DFT results

| Compound | Symmetry | Case | Theory | Remark | Result | measured |
|---|---|---|---|---|---|---|
| CoNiBr4 | C2/m, #12 | two-dimensional structure, 2 monolayers | DFT-HSE06 | - | largest spin moment on one atom 2.617 μB | - |
| Au | Cmcm, #63 | silver substitutional, 3.12% Ag doping, +0.8% biaxial strain in the (11-20) plane | DFT-PBE | - | density of states within about 0.4 eV of the Fermi level 0.295 states/eV per atom | - |
| Mo4S3Se3Te2 | Pm | neutral Te-on-Se antisite (site 3 of 3), 24-atom cell, from the pure elements | vdW-DF | doubtful: it includes the strain energy of another functional's geometry | defect formation energy 1.0 eV | - |
| 4H-SnS2 | - | two-dimensional structure, 1L nanosheet | HSE06@PBE | - | computed smallest direct gap 2.667 eV | bulk SnS2 (P-3m1): smallest direct gap 2.88 eV (optical measurement) |
| H2CdO2 | P-3m1, #164 | silver-for-cadmium substitution, 16.7% Ag-doped | HSE06@PBE | doubtful | computed widest gap near the Fermi level 2.011 eV | H2CdO2 (P-3m1): band gap 4.45 eV (nanostructure, 40 nm, optical absorption) |
| Bi2Sb2S3Te3 | - | sheet | DFT-r2SCAN | - | electron affinity 4.7 eV | - |
| ZrGe2Si3N8 | Pm, #6 | - | PW91 | doubtful: it includes the strain energy of another functional's geometry | energy of formation -0.7 eV per atom | - |
| rock salt TiN | Fm-3m, #225 | (001) facet, 14.9 Å thick layer | DFT-PBE | - | work function 2.9 eV | TiN (Fm-3m): work function 4.5 eV (approximate value) |